DFT-PBEsol predicts that the neutral Pt vacancy (V_{Pt}) (5-fold site) in Sr2Pt3InGe4 [P-4m2, No. 115] (30-atom cell, from the pure elements) has an E_form of 2.23 eV. SevenNet-l3i5+D3(BJ) (machine-learned potential) gives AgSCO3F3 [R-3] a volume per atom of 14.7 A^3/atom. As measured, it has a volume of 14.78 Å³/atom (100 K, diffraction). DFT-r2SCAN predicts that HfGa3 [Fmmm] has a density of electronic states g(E) within roughly 0.4 eV on either side of the Fermi level of 0.260 states/eV per atom. DFT-HSE06 predicts that S substituting for As in BaMgAsH [P3m1] (1 in 9) (remark: doubtful: it includes the strain energy of another functional's geometry) has an energy of substitution of 0.18 eV. PET-OMat-S (machine-learned potential) predicts that Ag substituting for Pd in HfPdCu [P4/nmm] (1 in 8) has an energy of substitution of 1.30 eV. HSE12s predicts that YAgAl [P-6m2, No. 187] has a computed energy band gap of 0.00 eV. DFT-r2SCAN gives a Ga-on-Al substitution (Ga_{Al}) (site 2 of 2) in Ti5Ru8Al3 [P2/m, No. 10] (1 in 6) a length of lattice vector a of 6.790 angstrom, a length of lattice vector b of 3.050 angstrom, a c of 10.90 angstrom, an average bond length at the dopant site (14 nearest neighbors) of 2.793 angstrom and a volume change per atom of 0.081 %. DFT-PBEsol predicts that Na substituting for Cd in Cu2CdGeSSe3 [P1] (1 in 5) has a computed energy separation between the highest filled and lowest empty states of 0.000 eV. DFT-r2SCAN predicts that BaPbSn2O6 [P4/mmm] has a volume per atom of 13.9 A^3/atom. DFT-HSE06 gives B2 FeAl a density of electronic states g(E) within roughly 0.4 eV on either side of the Fermi level of 0.751 states/eV per atom, a DOS spin polarization near E_F of -83.33 % and a highest spin magnetic moment among all atomic sites of 0.984 μB. Experiment gives it an ordered moment of 0 μB (for Fe). r²SCAN+D3(BJ) gives a P-on-S substitution (P_{S}) in In6Se5S [P3m1, No. 156] (1 in 4) a length of lattice vector a of 4.015 angstrom, a c of 24.93 angstrom, an average bond length at the dopant site (3 nearest neighbors) of 2.520 angstrom and a volume change per atom of -0.026 %. DFT (LDA) predicts that Co2AuCu3Sn6 [P312, No. 149] has a density of electronic states g(E) within roughly 0.4 eV on either side of the Fermi level of 0.550 states/eV per atom.